First-principles data

## B₂CTe (space group I4̄2d)
DFT (r2SCAN) results
V/N: 11.5 Å3/atom

## GaPd₂Si (space group P4/mmm)
hybrid DFT (HSE06) results
DOS within ~0.2 eV of EF: 0.247 states/eV per atom
average Fermi velocity: 9.820 10⁵ m/s

## Ir₂Mo₂RhRu₃ (space group Amm2)
r²SCAN+SOC results
DOS within ~0.2 eV of EF: 0.499 states/eV per atom

## Ge₇Si (space group Cm)
DFT-PBEsol results
V/N: 22.4 Å3/atom

## LiAgGa2S4 (space group I-42m)
HISS results
calculated band gap: 3.10 eV

## KNa₃S₄Ti (space group P4̄3m)
PBEsol+DMFT results
largest lasting magnetic moment of any d shell in the paramagnetic regime: 0.000 Bohr magnetons
largest equal-time local magnetic moment of any d shell: 1.483 Bohr magnetons

## Ba3MoO6 (space group C2/m)
HISS+SOC results
electron effective mass: 0.77 m_e

## WMoSe4 (space group P-6m2)
r²SCAN+SOC results
calculated band gap: 1.00 eV
observed: Mo0.5W0.5Se2 (monolayer, P63/mmc): optical gap = 1.63 eV (monolayer, 12 K, photoluminescence)

## Ca2NiPtGa (space group Imm2)
hybrid DFT (HSE06) results
Debye temperature ΘD from the average sound velocity: 269.2 K

## Cu3In2AlO6 (space group C2/m)
DFT-PBEsol results
electron effective mass: 0.54 m_e

## Hf₂IrO₈Ta (space group Cmm2)
DFT-PBEsol results
speed of sound (shear waves, polycrystal): 2.845 km s⁻¹
Debye temperature ΘD from the average sound velocity: 417.5 K

## Ga₂PtRhTi₂ (space group P6̄m2)
SevenNet-l3i5 (machine-learned potential) results
GH: 23.63 GPa
isotropic Young's modulus in the Voigt–Reuss–Hill (VRH) scheme: 67.77 GPa
elastic stiffness constant C11: 237.4 GPa
elastic stiffness constant C12: 192.8 GPa
elastic stiffness constant C13: 124.8 GPa
elastic stiffness constant C33: 206.7 GPa